Relaxed structures from a DFT study of Zr on Bi's site in Bi2Se3 (R-3m)

They can include metastable forms and reference structures, such as a clean host or a free molecule. Learned potentials proposed many of the starting structures, and made any amorphous part.

A periodic cell (Bi19Se30Zr, charge +1), relaxed in r2SCAN+rVV10:
50
Lattice="-10.3616 3.5894 0 -4.1447 -4.7858 -9.76 -6.217 -5.9823 9.76" pbc="T T T"
Se -4.161 -4.787 -9.749
Bi -12.42 -2.386 -7.801
Bi -8.288 -2.414 -7.818
Se -14.507 -3.572 -6.268
Se -10.354 -3.606 -6.266
Se -6.22 -3.606 -6.269
Se -12.419 0.02 -6.255
Se -16.595 -4.796 -3.496
Se -12.449 -4.793 -3.475
Se -8.29 -4.797 -3.477
Se -14.502 -1.212 -3.5
Se -10.339 -1.226 -3.46
Se -6.22 -1.192 -3.476
Bi -6.232 -5.993 -1.959
Bi -4.142 -2.379 -1.965
Bi -18.663 -5.964 -1.923
Bi -14.522 -6.001 -1.938
Bi -10.365 -5.99 -1.908
Bi -12.441 -2.407 -1.947
Bi -8.305 -2.394 -1.923
Bi -10.351 1.225 -1.928
Se -16.584 -7.163 0.016
Se -12.44 -7.166 0.013
Se -8.294 -7.19 0.003
Se -10.346 -3.589 0.02
Se -8.299 -0.011 0.03
Se -4.157 -0.003 -0.005
Se -6.078 -3.668 0.096
Se -14.509 -3.43 0.109
Se -12.581 -0.075 0.094
Zr -14.508 -1.194 1.779
Bi -16.568 -4.786 1.943
Bi -12.448 -4.792 1.941
Bi -8.292 -4.778 1.927
Bi -10.369 -1.189 1.937
Bi -6.219 -1.213 1.923
Bi -2.061 -1.21 1.923
Bi -10.36 -8.372 1.958
Se -6.048 -5.885 3.338
Se -4.14 -2.58 3.33
Se -12.605 -2.298 3.339
Se -14.501 -5.984 3.496
Se -10.358 -5.956 3.499
Se -8.305 -2.384 3.483
Se -8.274 -7.177 6.268
Se -14.549 -3.615 6.282
Se -10.394 -3.559 6.279
Se -6.231 -3.589 6.282
Bi -8.296 -4.772 7.843
Bi -12.445 -4.786 7.853

A periodic cell (Bi37Se57Zr, charge +1), relaxed in r2SCAN+rVV10:
95
Lattice="-4.1447 9.5717 -9.76 -14.5063 3.5894 0 -4.1447 11.9646 9.76" pbc="T T T"
Se -4.148 9.573 -9.747
Bi -16.573 11.96 -7.815
Bi -12.435 11.958 -7.814
Bi -8.291 11.955 -7.813
Se -4.14 7.176 -6.266
Se -14.505 10.762 -6.262
Se -10.362 10.761 -6.259
Se -6.213 10.762 -6.262
Se -16.572 14.355 -6.265
Se -12.417 14.36 -6.269
Se -8.286 14.35 -6.266
Se -10.36 5.98 -3.465
Se -6.214 5.985 -3.464
Se -16.575 9.573 -3.463
Se -12.428 9.563 -3.46
Se -8.281 9.565 -3.464
Se -4.139 9.565 -3.485
Se -14.493 13.149 -3.462
Se -6.21 13.152 -3.464
Se -8.303 16.746 -3.465
Se -16.576 16.75 -3.47
Se -10.326 13.138 -3.444
Se -12.448 16.731 -3.45
Bi -12.432 4.78 -1.915
Bi -8.3 4.783 -1.901
Bi -4.143 4.768 -1.921
Bi -14.493 8.36 -1.907
Bi -10.364 8.361 -1.899
Bi -6.223 8.366 -1.943
Bi -12.431 11.939 -1.887
Bi -16.565 11.957 -1.943
Bi -8.298 11.967 -1.92
Bi -18.643 15.563 -1.945
Bi -14.487 15.563 -1.924
Bi -10.342 15.559 -1.885
Bi -6.214 15.566 -1.907
Bi -8.286 19.145 -1.915
Bi -16.587 19.161 -1.91
Bi -12.433 19.166 -1.899
Se -10.355 3.591 0.016
Se -6.212 3.604 0.028
Se -2.073 3.601 0.026
Se -12.429 7.178 0.015
Se -8.281 7.182 0.018
Se -14.499 10.761 0.009
Se -10.347 10.762 0.028
Se -12.449 14.345 0.026
Se -8.283 14.342 0.025
Se -18.654 17.945 0.004
Se -14.525 17.936 0.019
Se -10.363 17.937 0.013
Se -20.727 21.533 0.008
Se -16.577 21.538 0.009
Se -12.438 21.53 0.017
Se -4.142 7.341 0.118
Se -6.073 10.683 0.119
Se -16.719 14.273 0.112
Zr -4.144 9.568 1.766
Bi -14.506 5.978 1.945
Bi -10.357 5.983 1.942
Bi -6.206 5.979 1.931
Bi -16.592 9.568 1.934
Bi -12.437 9.57 1.946
Bi -8.286 9.577 1.938
Bi -6.222 13.145 1.934
Bi -14.521 13.171 1.933
Bi -16.575 16.731 1.927
Bi -8.288 16.747 1.943
Bi -12.431 16.752 1.947
Bi -18.652 20.331 1.938
Bi -14.509 20.336 1.946
Bi -10.361 20.337 1.945
Bi -10.368 13.161 1.955
Se -6.046 8.473 3.33
Se -16.753 12.056 3.33
Se -18.656 15.354 3.327
Se -14.519 8.382 3.491
Se -10.348 8.381 3.494
Se -12.457 11.97 3.493
Se -8.29 11.968 3.5
Se -6.21 15.537 3.488
Se -14.508 15.554 3.493
Se -10.363 15.558 3.502
Se -16.586 19.119 3.486
Se -12.434 19.143 3.498
Se -14.52 10.775 6.289
Se -10.359 10.781 6.298
Se -6.227 10.774 6.296
Se -16.585 14.355 6.286
Se -12.433 14.362 6.296
Se -8.291 14.396 6.312
Se -18.653 17.931 6.292
Bi -14.512 13.167 7.844
Bi -10.378 13.161 7.863
Bi -6.201 13.157 7.862

A periodic cell (Bi19Se30Zr, charge +1), relaxed in HSE06:
50
Lattice="-10.3616 3.5894 0 -4.1447 -4.7858 -9.76 -6.217 -5.9823 9.76" pbc="T T T"
Bi -12.417 -2.391 -7.822
Bi -8.285 -2.412 -7.836
Se -14.504 -3.572 -6.312
Se -10.354 -3.605 -6.315
Se -6.219 -3.606 -6.316
Se -12.417 0.017 -6.304
Se -14.502 -1.214 -3.458
Se -16.597 -4.792 -3.447
Se -12.454 -4.787 -3.432
Se -8.288 -4.794 -3.429
Se -10.341 -1.231 -3.417
Se -6.219 -1.192 -3.431
Bi -18.666 -5.961 -1.904
Bi -14.525 -6.001 -1.924
Bi -10.368 -5.987 -1.89
Bi -6.235 -5.991 -1.942
Bi -12.444 -2.408 -1.928
Bi -8.313 -2.389 -1.909
Bi -4.147 -2.379 -1.946
Bi -10.349 1.229 -1.913
Se -16.585 -7.161 0.013
Se -12.438 -7.164 0.011
Se -8.295 -7.191 0.001
Se -10.343 -3.591 0.02
Se -8.298 -0.014 0.029
Se -4.159 -0.002 -0.006
Se -0.021 -0.002 0.006
Se -6.069 -3.674 0.104
Se -14.508 -3.42 0.114
Se -12.587 -0.08 0.102
Zr -14.504 -1.196 1.74
Bi -10.358 -8.373 1.94
Bi -16.561 -4.782 1.93
Bi -12.448 -4.782 1.927
Bi -8.282 -4.777 1.913
Bi -10.375 -1.193 1.92
Bi -6.212 -1.221 1.908
Bi -2.062 -1.219 1.911
Se -6.035 -5.88 3.29
Se -4.14 -2.591 3.283
Se -12.612 -2.291 3.292
Se -10.357 -5.957 3.448
Se -8.303 -2.383 3.436
Se -14.496 -5.98 3.452
Se -8.284 -7.182 6.32
Se -14.556 -3.621 6.329
Se -10.394 -3.554 6.329
Se -6.236 -3.589 6.332
Bi -12.448 -4.787 7.876
Bi -8.295 -4.771 7.864

A periodic cell (Bi19Se30Zr, net moment 1 μB), relaxed in HSE06 with forces of up to 0.11 eV/Å left:
50
Lattice="-10.3616 3.5894 0 -4.1447 -4.7858 -9.76 -6.217 -5.9823 9.76" pbc="T T T"
Se -4.169 -4.787 -9.742
Bi -12.416 -2.39 -7.825
Bi -8.282 -2.414 -7.844
Se -14.511 -3.573 -6.326
Se -10.356 -3.617 -6.328
Se -6.218 -3.615 -6.327
Se -12.406 0.025 -6.318
Se -16.599 -4.803 -3.431
Se -12.448 -4.798 -3.418
Se -8.287 -4.798 -3.421
Se -14.498 -1.213 -3.445
Se -10.327 -1.223 -3.403
Se -6.211 -1.185 -3.42
Bi -18.673 -5.967 -1.894
Bi -14.523 -6.001 -1.912
Bi -10.368 -5.989 -1.885
Bi -6.235 -5.995 -1.941
Bi -12.44 -2.405 -1.934
Bi -8.302 -2.391 -1.906
Bi -4.143 -2.378 -1.944
Bi -10.35 1.228 -1.904
Se -16.584 -7.158 0.02
Se -12.437 -7.163 0.017
Se -8.29 -7.188 0.003
Se -10.339 -3.588 0.015
Se -8.301 -0.012 0.029
Se -4.167 -0.009 -0.002
Se -6.074 -3.676 0.082
Se -14.501 -3.421 0.099
Se -12.584 -0.083 0.086
Zr -14.513 -1.19 1.741
Bi -10.354 -8.373 1.934
Bi -16.556 -4.778 1.92
Bi -12.449 -4.782 1.912
Bi -8.285 -4.773 1.9
Bi -10.378 -1.192 1.911
Bi -6.22 -1.225 1.9
Bi -2.062 -1.221 1.904
Se -6.039 -5.867 3.298
Se -4.154 -2.596 3.292
Se -12.618 -2.289 3.29
Se -14.494 -5.983 3.437
Se -10.355 -5.947 3.435
Se -8.319 -2.383 3.426
Se -8.276 -7.175 6.329
Se -14.557 -3.62 6.34
Se -10.395 -3.551 6.344
Se -6.239 -3.593 6.344
Bi -12.448 -4.783 7.884
Bi -8.298 -4.77 7.874

A periodic cell (Bi19Se30Zr, charge +1), relaxed in DD-RSH-CAM:
50
Lattice="-10.3616 3.5894 0 -4.1447 -4.7858 -9.76 -6.217 -5.9823 9.76" pbc="T T T"
Bi -12.417 -2.391 -7.815
Bi -8.285 -2.412 -7.83
Se -14.504 -3.571 -6.296
Se -10.353 -3.605 -6.299
Se -6.219 -3.607 -6.3
Se -12.417 0.018 -6.288
Se -16.598 -4.792 -3.463
Se -14.503 -1.215 -3.474
Se -12.454 -4.787 -3.448
Se -8.287 -4.794 -3.442
Se -10.342 -1.232 -3.432
Se -6.219 -1.191 -3.446
Bi -4.147 -2.379 -1.952
Bi -18.666 -5.962 -1.911
Bi -14.525 -6 -1.93
Bi -10.368 -5.987 -1.896
Bi -6.234 -5.991 -1.947
Bi -12.444 -2.407 -1.933
Bi -8.311 -2.39 -1.913
Bi -10.35 1.228 -1.919
Se -16.585 -7.161 0.013
Se -12.439 -7.163 0.011
Se -8.295 -7.191 0.001
Se -10.343 -3.591 0.021
Se -8.299 -0.014 0.029
Se -4.159 -0.002 -0.006
Se -0.02 -0.002 0.007
Se -6.068 -3.674 0.106
Se -14.509 -3.42 0.117
Se -12.588 -0.079 0.102
Zr -14.504 -1.196 1.746
Bi -10.358 -8.373 1.947
Bi -16.561 -4.782 1.936
Bi -12.448 -4.783 1.932
Bi -8.281 -4.778 1.919
Bi -10.375 -1.193 1.927
Bi -6.212 -1.221 1.913
Bi -2.062 -1.219 1.916
Se -6.032 -5.878 3.301
Se -4.139 -2.595 3.293
Se -12.615 -2.289 3.302
Se -14.496 -5.979 3.469
Se -10.357 -5.956 3.465
Se -8.303 -2.383 3.452
Se -8.284 -7.183 6.303
Se -14.555 -3.622 6.313
Se -10.394 -3.555 6.313
Se -6.236 -3.589 6.316
Bi -12.448 -4.786 7.87
Bi -8.296 -4.771 7.857

A periodic cell (Bi19Se30Zr, net moment 1 μB), relaxed in DD-RSH-CAM:
50
Lattice="-10.3616 3.5894 0 -4.1447 -4.7858 -9.76 -6.217 -5.9823 9.76" pbc="T T T"
Se -4.168 -4.787 -9.742
Bi -12.416 -2.39 -7.819
Bi -8.282 -2.414 -7.838
Se -14.511 -3.572 -6.31
Se -10.355 -3.617 -6.314
Se -6.218 -3.615 -6.312
Se -12.406 0.025 -6.302
Se -14.498 -1.214 -3.461
Se -16.6 -4.802 -3.445
Se -12.449 -4.796 -3.433
Se -8.286 -4.799 -3.434
Se -10.327 -1.226 -3.416
Se -6.209 -1.185 -3.435
Bi -18.672 -5.969 -1.9
Bi -14.523 -5.998 -1.917
Bi -10.368 -5.989 -1.891
Bi -6.233 -5.994 -1.944
Bi -12.441 -2.404 -1.939
Bi -8.299 -2.392 -1.91
Bi -4.143 -2.38 -1.948
Bi -10.353 1.226 -1.909
Se -16.584 -7.158 0.02
Se -12.438 -7.163 0.017
Se -8.29 -7.189 0.003
Se -10.339 -3.588 0.015
Se -8.302 -0.013 0.029
Se -4.167 -0.009 -0.002
Se -6.072 -3.677 0.086
Se -14.501 -3.418 0.104
Se -12.586 -0.084 0.09
Zr -14.514 -1.19 1.745
Bi -10.355 -8.373 1.941
Bi -16.556 -4.779 1.926
Bi -12.449 -4.781 1.918
Bi -8.284 -4.774 1.907
Bi -10.379 -1.192 1.917
Bi -6.219 -1.225 1.906
Bi -2.063 -1.221 1.909
Se -6.032 -5.864 3.304
Se -4.153 -2.602 3.298
Se -12.625 -2.285 3.297
Se -8.32 -2.382 3.441
Se -14.493 -5.983 3.454
Se -10.355 -5.945 3.451
Se -8.278 -7.177 6.313
Se -14.558 -3.622 6.324
Se -10.395 -3.551 6.33
Se -6.24 -3.593 6.329
Bi -12.448 -4.781 7.878
Bi -8.298 -4.771 7.867
